DFT results

compound & symmetry & case & method & remark & calculated bandgap [eV] & experimental value \\
\hline
CaC₁₂ & #191 & two-dimensional (2D) nanosheet, 1-layer slab & SCAN+rVV10 & - & 0.00 & bulk CaC12 (simple cubic): band gap = 0 eV (a metal, no gap) \\
K3Na2I5 & Immm & (010) surface, 10.3 Å film & HSE06 hybrid DFT & - & 4.79 & - \\
Ru2Ni2Cu3 & R3m & (11-20) surface, 6.4 Å film & HISS & - & 0.00 & - \\
Cu2GeS3 & Imm2 & (010) surface, 22.1 Å film & DFT (PBEsol) & - & 0.00 & bulk Cu2GeS3 (Cc): band gap = 1.59 eV (exciton photoluminescence) \\
Cs₂Li₂SiO₄ & #2 & - & mBJ & - & 5.85 & - \\
La₂Cr₂CSi₂ & #139 & (100) surface plane, 7.9 Å slab & HSE06 hybrid DFT & - & 0.00 & - \\
LaIrNi₂ & #160 & (11-20) surface plane, 8.4 Å slab & HISS+SOC & - & 0.00 & - \\
MoPtNi₂ & #119 & (100) surface plane, 3.6 Å slab & r2SCAN meta-GGA & - & 0.00 & - \\
NiV₂O₆ (nickel(II) metavanadate) & #15 & (001) surface plane, 5.3 Å slab & HSE06 hybrid DFT & doubtful: two programs disagree under PBEsol & 3.82 & - \\
Cu₂HfSe₂Te & #12 & (110) surface plane, 7.7 Å slab & HSE06 hybrid DFT & - & 2.05 & - \\
Zr₂S₃ & #148 & - & r2SCAN meta-GGA & - & 0.00 & - \\
RbNbS₃ & #36 & - & GAM & doubtful: the cells may differ in a second way, such as a distortion that only some of them made, so their differences needn't come from the stated change & 0.00 & - \\
CuS2 & R-3m & (10-10) surface, 8.4 Å film & HSE06 hybrid DFT & - & 0.00 & bulk CuS2 (pyrite, Pa-3): band gap = 0 eV (a metal, no gap) \\
ordered CoSn₀.₅Ge₀.₅ & #14 & (010) surface plane, 9.4 Å slab & r2SCAN meta-GGA & - & 0.00 & - \\
ScAgTe₂ & #164 & (11-20) surface plane, 10.4 Å slab & HISS+SOC & - & 1.62 & - \\
Fe₂Ni₅ & #15 & (001) surface plane, 12.7 Å slab & r2SCAN meta-GGA & - & 0.00 & - \\
KYSiS4 & P21 & - & r2SCAN50 & - & 6.58 & - \\
Ba₇SrGe₄As₈ & #1 & - & HSEsol & - & 0.91 & - \\
Ti2NbP & Cmcm & - & HSE06 hybrid DFT & - & 0.00 & - \\
CaCoMnGe₂ & #119 & (100) surface plane, 5.9 Å slab & HSE06 hybrid DFT & - & 0.00 & - \\
Nb3MoCN2 & Immm & (010) surface, 10.9 Å film & HSE06 hybrid DFT & - & 0.00 & - \\
D019 Ti₃In & #194 & (10-10) surface plane, 15.2 Å slab & HSE06 hybrid DFT & - & 0.00 & - \\
Sc₂RuSn & #123 & (110) surface plane, 9.1 Å slab & HSE03 & - & 0.00 & - \\
Ba₂CaCu₂ZnO₆ & #123 & - & HSE06 hybrid DFT & - & 0.00 & - \\